Simulation summary

MgCd2ZnS4 (space group P3m1, #156), +1.6% uniaxial strain along [11-20], other dimensions held
functional: PET-OMat-S (machine-learned potential)
total energy per atom referenced to zero strain: 1.544 meV per atom
uniaxial tensile stress (negative in compression): 1.273 GPa

Ni6SbSe2 (space group I4mm, #107), on the lattice of Ni6SbTe2
functional: LDA
mean density of states in a window of roughly ±0.2 eV centred on EF: 0.873 states/eV per atom

Li2TaNbO6 (space group Amm2, #38)
functional: GGA-PBEsol
harmonic average of the effective mass of holes over crystal directions: 3.211 m0

Zr5Al2C3 (space group R-3m, #166)
functional: GGA-PBEsol
mean density of states in a window of roughly ±0.2 eV centred on EF: 0.289 states/eV per atom

Ta4WC5 (space group I4/m), +4.5% uniaxial strain along [001], other dimensions held
functional: GGA-PBE
computed band gap: 0.0 eV

GeInSbTe4 (space group R3m, #160)
functional: rVV10
cell volume per atom: 32 Å³/atom

ZrSnSSe3 (space group P3m1), +2.4% biaxial strain in the (0001) plane
functional: SevenNet-l3i5+D3(BJ) (machine-learned potential)
cell volume per atom: 25 Å³/atom

Ti2ZrMoC4 (space group C2/m, #12)
functional: LDA (VWN)
mean density of states in a window of roughly ±0.2 eV centred on EF: 0.348 states/eV per atom

K3Sb2Cl9 (space group P321, #150), -1.5% biaxial strain in the (0001) plane
functional: r²SCAN
harmonic average of the effective mass of holes over crystal directions: 0.841 m0
total energy per atom referenced to zero strain: 1.019 meV per atom
avg. in-plane stress (+ = tension): -0.217 GPa

NaBiTe2 (space group I4_1/amd, #141)
functional: GGA-PBEsol
cell volume per atom: 31 Å³/atom

SiGe (space group Pnma, #62), +1% uniaxial strain along [010]
functional: MACE-MPA-0 (machine-learned potential)
total energy per atom referenced to zero strain: 0.840 meV per atom
uniaxial tensile stress (negative in compression): 1.228 GPa

Ba2TiRuO6 (space group P4/mmm, #123), +1% biaxial strain in the (100) plane
functional: PET-OMat-S (machine-learned potential)
cell volume per atom: 13 Å³/atom

Ge2HfTiO6 (space group Pmm2, #25)
functional: r²SCAN
computed band gap: 1.9 eV

Cs2Au2Br3Cl3 (space group Fmm2), -3.6% biaxial strain in the (100) plane
functional: GGA-PBE
remark: doubtful
total energy per atom referenced to zero strain: 7.106 meV per atom

Bi5SbTe9, two-dimensional (2D) nanosheet, -0.5% biaxial strain in its plane
functional: GGA-PBEsol
CBM depth below vacuum: 4.4 eV

M-type lutetium orthotantalate
functional: r²SCAN
computed band gap: 4.6 eV

AuIn (space group P4/mmm, #123)
functional: rSCAN
remark: doubtful: it includes the strain energy of another functional's geometry
formation energy per atom: -0.1 eV atom⁻¹
observed: AuIn (phase not stated): formation enthalpy -10.8 kcal/mol (298.15 K)

Mo3NbS8 (space group Pmm2, #25)
functional: vdW-DF-C09
formation energy per atom: -1.3 eV atom⁻¹

Hf3NbO8 (space group Pm-3m), at 1.5 GPa
functional: GGA-PBEsol
cell volume per atom: 10 Å³/atom

Ag2CuSn (space group P3m1, #156)
functional: r²SCAN
remark: doubtful
mean density of states in a window of roughly ±0.4 eV centred on EF: 0.346 states/eV per atom

BaTiO3 (space group Amm2), +1% biaxial strain in the (001) plane
functional: LDA
cell volume per atom: 13 Å³/atom
observed: unstrained BaTiO3 (Amm2): volume 12.87 Å³/atom (diffraction)

SnSi7 (space group Amm2, #38), +2% biaxial strain in the (001) plane, other dimensions held
functional: GFN1-xTB (tight binding)
total energy per atom referenced to zero strain: 9.483 meV per atom
avg. in-plane stress (+ = tension): 3.087 GPa

In2GaAlSb4 (space group P-4m2, #115), +2% uniaxial strain along [001]
functional: r²SCAN
computed direct gap Eg,dir: 0.342 eV

CdZnC4N4S4 (space group I-4, #82), -2.4% biaxial strain in the (001) plane
functional: GGA-PBEsol
lattice parameter along the a axis: 10.76 Å
length of lattice vector c: 4.894 Å
mass per unit volume: 2.402 g cm⁻³
mean nearest-neighbour (NN) spacing: 1.458 Å
minimum first-shell distance around C: 1.175 Å
longest C–X distance (X = first-shell neighbor): 1.175 Å
observed: unstrained CdZnC4N4S4 (I-4): a = 11.135, c = 4.376 Å (X-ray diffraction)